## Rh3Sn [Pm-3m]
GGA-PBEsol results
elastic stiffness c44: 125.2 GPa
ħω_p (directional average): 4.949 eV
(ρλ)_avg over directions: 7.943 10⁻¹⁶ Ω m²
Hill-averaged Poisson ratio: 0.361
polycrystalline longitudinal sound velocity: 5.230 km/s
polycrystalline shear wave velocity: 2.440 km/s

## IrTa₃Zr₂ [R-3m, No. 166]
GGA-PBEsol results
ρ(300 K): 20.4 uOhm cm

## W2CoIrNi2Si6 [Fmm2]
r²SCAN results
cell volume per atom: 14.3 A^3/atom

## fergusonite YNbO4 [C2/c]
r²SCAN results
bulk modulus K: 152 GPa

## ZrNbAl4 [F-43m], -0.5% biaxial strain in the (001) plane
r²SCAN+rVV10 results
density of states within about 0.2 eV of the Fermi energy: 0.355 states/eV per atom
E_strained − E_unstrained: 0.836 meV per atom
⟨σ_∥⟩ (tension positive): -1.626 GPa

## Al₂ZnSe₄ [P-42m, No. 111], +0.75% uniaxial strain along [110]
r²SCAN+rVV10 results
cell volume per atom: 23.7 A^3/atom
experimental value: unstrained Al2ZnSe4 (I-4): volume = 23.58 Å³/atom (diffraction)

## AgPt₄Sr [F-43m, No. 216], on the lattice of CaPt4Ag
N12-SX results
density of states within about 0.2 eV of the Fermi energy: 0.390 states/eV per atom

## GeBi₄STe₆ [P-3m1, No. 164]
HSE06 results
computed band gap E_g: 0.77 eV